{"formula": "orthorhombic V4TaZr", "sg": "I2_12_12_1, no. 24", "xc": "r²SCAN", "formation enthalpy [eV per atom]": -0.01}
{"formula": "tetragonal PbZn2Se4", "sg": "I-42m, no. 121", "xc": "SevenNet-0 (machine-learned potential)", "elastic constant C44 [GPa]": 12.82, "νH": 0.363, "polycrystalline P-wave velocity [km s⁻¹]": 2.882, "polycrystalline shear wave velocity [km s⁻¹]": 1.336, "Debye characteristic temperature from elastic data [K]": 149.2}
{"formula": "wurtz-stannite HgAg2GeS4", "sg": "Pmn2_1, no. 31", "xc": "MACE-MPA-0 (machine-learned potential)", "formation enthalpy [eV per atom]": -0.23}
{"formula": "hexagonal gallium ferrite", "sg": "P6_3/mmc, no. 194", "case": "up-up-down-down magnetic structure", "xc": "HSE", "largest local magnetic moment (spin contribution) [Bohr magnetons]": 4.257, "relative energy ΔE (FM start = 0) [meV per Fe atom]": -0.166, "measured": "FeGaO3 (Pna21): ordered moment = 4.5 μB (for Fe, Fe2 site)"}
{"formula": "tetragonal HgLi2Br4", "sg": "I-4, no. 82", "xc": "r2SCAN+SOC", "cell volume per atom [Å^3/atom]": 29.1}
{"formula": "cubic GaCo3", "sg": "Pm-3m, no. 221", "xc": "GGA-PBEsol", "net magnetization [μ_B/atom]": 0.98}
{"formula": "tetragonal WTiK2N4", "sg": "I-4, no. 82", "xc": "r²SCAN", "compression modulus [GPa]": 62}
{"formula": "trigonal Pd2Co7", "sg": "P-31m, no. 162", "xc": "EAM (force field)", "compression modulus [GPa]": 174}
{"formula": "trigonal SnScIO6", "sg": "P312, no. 149", "xc": "r²SCAN", "optical absorption threshold at 10 per micron [eV]": 2.279, "reflectance at 589 nm [%]": 24.42}
{"formula": "MgCdS2", "sg": "P3m1", "case": "+2% biaxial strain in the (10-10) plane, other dimensions held", "xc": "B3PW91", "calculated bandgap [eV]": 3.18}
{"formula": "tetragonal Li8Ni", "sg": "I4/mmm, no. 139", "xc": "GGA-PBEsol", "mass density [g/cm³]": 1.268, "mean NN distance [angstrom]": 2.654, "lattice parameter a [angstrom]": 8.555, "unit cell dimension c [angstrom]": 4.088, "average of the 12 shortest interatomic distances from the Li site [angstrom]": 2.886}
{"formula": "cubic FeScSrBaO6", "sg": "F-43m, no. 216", "xc": "GGA-PBEsol", "formation enthalpy [eV per atom]": -2.61}
{"formula": "cubic NbHfSrLiO6", "sg": "F-43m, no. 216", "xc": "SCAN", "me* [mₑ]": 0.52}
{"formula": "cubic V12GeAs3", "sg": "Fm-3, no. 202", "xc": "PET-MAD-S 1.6 (machine-learned potential)", "cell volume per atom [Å^3/atom]": 13.1}
{"formula": "tetragonal Co4Hf5Ge", "sg": "P4/mmm, no. 123", "xc": "PET-OMat-S (machine-learned potential)", "formation enthalpy [eV per atom]": -0.38}
{"formula": "WNb2S6", "sg": "P-6m2", "case": "at 1 GPa", "xc": "rev-vdW-DF2", "cell volume per atom [Å^3/atom]": 18.8}